First-principles data

formula & space group & method & result & experiment \\
\hline
wurtzite InP & P63mc & DFT (PBEsol) & Hill shear modulus 32.20 GPa; Hill-averaged Young's modulus 83.33 GPa; C11 113.8 GPa; C12 49.39 GPa; C13 37.04 GPa & InP (F-43m): shear modulus = 34.3 GPa (isotropic average of measured elastic constants), Young's modulus = 86 GPa \\
Cd3Zn3S5Se & #156 & PET-OMat-S (machine-learned potential) & Hill shear modulus 22.96 GPa; Hill-averaged Young's modulus 60.72 GPa; C11 86.33 GPa; C12 43.09 GPa; C13 36.54 GPa; C33 108.0 GPa & - \\
ScInO3 & R3c & MACE-MPA-0 (machine-learned potential) & Hill shear modulus 71.37 GPa; Hill-averaged Young's modulus 186.7 GPa; C11 274.4 GPa; C12 134.2 GPa; C13 103.9 GPa; C33 234.2 GPa & - \\
NbN & #109 & PET-MAD-S 1.6 (machine-learned potential) & Hill shear modulus 213.3 GPa; Hill-averaged Young's modulus 516.6 GPa; C11 643.9 GPa; C12 145.4 GPa; C13 142.0 GPa; C33 542.2 GPa & NbN (hexagonal epsilon, P63/mmc): shear modulus = 201 GPa (ceramic, 300 K, ultrasonic measurements); NbN (hexagonal): Young's modulus = 480 GPa \\
TiNbGe2Si2 & #22 & PET-MAD-S 1.6 (machine-learned potential) & Hill shear modulus 106.8 GPa; Hill-averaged Young's modulus 254.9 GPa & - \\
V3Nb2C5 & #139 & PET-MAD-S 1.6 (machine-learned potential) & Hill shear modulus 149.6 GPa; Hill-averaged Young's modulus 374.4 GPa; C11 443.0 GPa; C12 211.9 GPa; C13 95.27 GPa; C33 564.0 GPa & - \\
Al2AsSb & #160 & PET-MAD-S 1.6 (machine-learned potential) & Hill shear modulus 31.95 GPa; Hill-averaged Young's modulus 80.89 GPa; C11 103.1 GPa; C12 35.69 GPa; C13 30.87 GPa; C33 118.2 GPa & - \\
HfZr2NbN4 & #160 & MACE-MPA-0 (machine-learned potential) & Hill shear modulus 115.8 GPa; Hill-averaged Young's modulus 303.9 GPa; C11 413.9 GPa; C12 180.3 GPa; C13 211.4 GPa; C33 392.0 GPa & - \\